{"compound": "Al₂PAs", "space_group": "R3m, rhombohedral", "system": "ε_biax = +2.4% in the (0001) plane, all other strains zero", "method": "GGA-PBEsol", "total (electronic + ionic) dielectric constant": 11.5}
{"compound": "potassium metaniobate (KNbO₃)", "space_group": "Amm2, orthorhombic", "method": "GGA-PBE", "total (electronic + ionic) dielectric constant": 332.8, "observed": "static permittivity = 700 (293 K, approximate value)"}
{"compound": "WMoS₄", "space_group": "P6̄m2, hexagonal", "system": "P = 0.5 GPa", "method": "PBE+D3(BJ)", "total (electronic + ionic) dielectric constant": 12.4}
{"compound": "rock-salt BaSe", "space_group": "Fm-3m", "method": "GGA-PBEsol", "total (electronic + ionic) dielectric constant": 13.7, "observed": "static permittivity = 10.7"}
{"compound": "aluminum monophosphide (AlP)", "space_group": "R3̄m, rhombohedral", "system": "cell parameters taken from GaP", "method": "GGA-PBE", "remark": "doubtful", "total (electronic + ionic) dielectric constant": 12.5, "observed": "unstrained AlP (cubic, F-43m): static permittivity = 9.6"}
{"compound": "zirconium orthogermanate (ZrGeO₄)", "space_group": "Cmmm, orthorhombic", "system": "+3% [100] uniaxial strain, lateral dimensions fixed", "method": "GGA-PBEsol", "remark": "doubtful", "total (electronic + ionic) dielectric constant": 27.5}
{"compound": "rock-salt calcium monoselenide", "method": "r²SCAN", "total (electronic + ionic) dielectric constant": 11.0, "observed": "static permittivity = 7.8"}
{"compound": "Ba₂HfZrO₆", "space_group": "P4/mmm, tetragonal", "system": "P = 1.5 GPa", "method": "GGA-PBEsol", "total (electronic + ionic) dielectric constant": 51.0}
{"compound": "double perovskite Ba₂ScNbO₆", "space_group": "Fm3̄m, cubic", "system": "-0.8% (001) biaxial strain", "method": "GGA-PBEsol", "total (electronic + ionic) dielectric constant": 49.0, "observed": "unstrained Ba2ScNbO6 (phase not stated): static permittivity = 35.7 (ceramic, microwave)"}
{"compound": "alpha-LiFeO2-type lithium indate", "system": "P = 5 GPa", "method": "GGA-PBEsol", "total (electronic + ionic) dielectric constant": 18.7}
{"compound": "InGa₃Se₂S₂", "space_group": "P3m1, trigonal", "system": "P = 6 GPa", "method": "PBE+D3(BJ)", "remark": "doubtful", "total (electronic + ionic) dielectric constant": 10.5}
{"compound": "InAlO3", "space_group": "R3m", "method": "PBE+D3(BJ)", "remark": "doubtful", "total (electronic + ionic) dielectric constant": 19.5}
{"compound": "Al₂SeS", "space_group": "P6̄m2, hexagonal", "system": "ε_biax = +2.4% in the (0001) plane, all other strains zero", "method": "PBE+D3(BJ)", "total (electronic + ionic) dielectric constant": 8.2}
{"compound": "LiI", "space_group": "P63mc", "system": "+1.2% biaxial strain in the (0001) plane", "method": "GGA-PBE", "total (electronic + ionic) dielectric constant": 5.3, "observed": "unstrained LiI (Fm-3m): static permittivity = 16.904 (300 K)"}
{"compound": "MgCl2", "space_group": "P42/mnm", "system": "+2% biaxial strain in the (001) plane, other dimensions held", "method": "GGA-PBE", "total (electronic + ionic) dielectric constant": 11.6}
{"compound": "zinc-blende beryllium monosulfide", "space_group": "F4̄3m, cubic", "system": "-3% [001] uniaxial strain, lateral dimensions fixed", "method": "r²SCAN", "total (electronic + ionic) dielectric constant": 6.9}
{"compound": "cubic antiperovskite Na₃OCl", "system": "-2% (001) biaxial strain", "method": "r²SCAN", "total (electronic + ionic) dielectric constant": 12.9}
{"compound": "HfZrS₄", "space_group": "P3̄m1, trigonal", "system": "P = 1 GPa", "method": "PBE+D3(BJ)", "total (electronic + ionic) dielectric constant": 33.9}
{"compound": "MgZnCl₄", "space_group": "C2/m, monoclinic", "method": "PBE+D3(BJ)", "total (electronic + ionic) dielectric constant": 7.3}
{"compound": "Ga₂AlPAs₂", "space_group": "P3m1, trigonal", "method": "GGA-PBE", "remark": "doubtful", "total (electronic + ionic) dielectric constant": 13.8}
{"compound": "SnSi3O8", "space_group": "Cmmm", "system": "+2.4% uniaxial strain along [100], other dimensions held", "method": "GGA-PBEsol", "total (electronic + ionic) dielectric constant": 14.2}
{"compound": "B3 beryllium selenide", "system": "-1% axial strain in the [110] direction", "method": "GGA-PBEsol", "total (electronic + ionic) dielectric constant": 7.7}
{"compound": "indium orthovanadate (InVO₄)", "space_group": "I4₁/a, tetragonal", "system": "cell parameters taken from YVO₄", "method": "GGA-PBEsol", "total (electronic + ionic) dielectric constant": 26.7}
{"compound": "GeSiO4", "space_group": "Cmmm", "system": "on the lattice of HfSiO4", "method": "GGA-PBE", "remark": "doubtful", "total (electronic + ionic) dielectric constant": 106.3}
{"compound": "K₂ClBr", "space_group": "C2/m, monoclinic", "system": "sheared by +2.25% between the [100] and [010] axes", "method": "GGA-PBEsol", "total (electronic + ionic) dielectric constant": 5.4}
{"compound": "YScGaN3", "space_group": "P3m1", "method": "GGA-PBE", "total (electronic + ionic) dielectric constant": 57.9}
{"compound": "Y₂ScAlO₆", "space_group": "P6̄m2, hexagonal", "method": "GGA-PBEsol", "total (electronic + ionic) dielectric constant": 18.6}
{"compound": "gray selenium (Se)", "system": "+1% (0001) biaxial strain", "method": "PBE+D3(BJ)", "remark": "doubtful", "total (electronic + ionic) dielectric constant": 23.9, "observed": "unstrained Se (trigonal, P3121): static permittivity = 8.5"}
{"compound": "NiAs-type magnesium telluride", "space_group": "P6₃/mmc, hexagonal", "method": "GGA-PBEsol", "total (electronic + ionic) dielectric constant": 18.9, "observed": "MgTe (β, wurtzite, P63mc): static permittivity = 6.1"}
{"compound": "hafnium zirconate (HfZrO₄)", "space_group": "P4̄m2, tetragonal", "method": "r²SCAN", "total (electronic + ionic) dielectric constant": 76.3, "observed": "Hf0.5Zr0.5O2 (alloy, mixed orthorhombic/tetragonal): static permittivity = 36 (298 K, 10 nm ALD film, oxygen-rich (10 s ozone dose), 1 kHz, zero bias, small-signal capacitance)"}
{"compound": "Be₃ZnS₃Se", "space_group": "R3m, rhombohedral", "method": "GGA-PBEsol", "total (electronic + ionic) dielectric constant": 8.2}
{"compound": "Au₃AsS₃", "space_group": "R3c, rhombohedral", "method": "GGA-PBEsol", "total (electronic + ionic) dielectric constant": 13.6}